Task: estimate the r²SCAN result for antiperovskite Ca<sub>3</sub>PbO.
Answer: ΔH<sub>f</sub> -1.76 eV/atom

Q: What does r²SCAN give for Co<sub>5</sub>Ir (R3m)?
A: The magnetization M is 0.00 μB/atom.

Task: estimate the r²SCAN result for Zr<sub>28</sub>Ti<sub>8</sub>In<sub>8</sub>Pb<sub>5</sub>SnC<sub>20</sub>Bi<sub>6</sub>Te (Cm).
Answer: volume 19.2 Å^3/atom

Task: estimate the r2SCAN+rVV10 result for Au2TeBr6 (R-3).
Answer: crystal density 6.39 g/cm^3, decomposition energy (negative if stable) 106 meV atom⁻¹ and E<sub>coh</sub> 2.28 eV/atom

Q: What does r²SCAN give for BaTa<sub>2</sub>O<sub>6</sub> (Cmcm)?
A: The magnetization M is 0.00 μB/atom.

Q: What does HSE give for Al3BC (P63cm)?
A: The calculated band-gap energy is 1.04 eV.

Q: What does r²SCAN give for OsO2 (P42/mnm) (no spin)?
A: The calculated band-gap energy is 0.00 eV.

Task: estimate the r²SCAN result for Zr<sub>4</sub>CN (I4<sub>1</sub>md).
Answer: crystal density 6.49 g/cm^3, decomposition energy (negative if stable) 32 meV atom⁻¹, E<sub>coh</sub> 6.89 eV/atom and N(E<sub>F</sub>) 0.62 per eV per atom

Task: estimate the r2SCANh result for PdIn14Ge6S28 (P-1).
Answer: calculated band-gap energy 1.19 eV

Q: What does r²SCAN give for V<sub>2</sub>O<sub>5</sub> (P3<sub>1</sub>12)?
A: The crystal density is 2.87 g/cm^3, the decomposition energy (negative if stable) is 40 meV atom⁻¹ and the E<sub>coh</sub> is 5.80 eV/atom.
When V2O5 (Pmmn) is measured, the density is 3.352 g/cm³ (295.75 K, pyknometry) and the cohesive energy is 5.56 eV per atom.

Task: estimate the r²SCAN result for Sr<sub>3</sub>Mg<sub>4</sub>ON<sub>4</sub> (R-3m).
Answer: r2SCAN electronic dielectric constant 4.94

Q: What does B3LYP give for cubic BaSnO<sub>3</sub> (Pm-3m)?
A: The volume is 14.5 Å^3/atom.
Measurements on it find a volume of 13.87 Å³/atom (diffraction).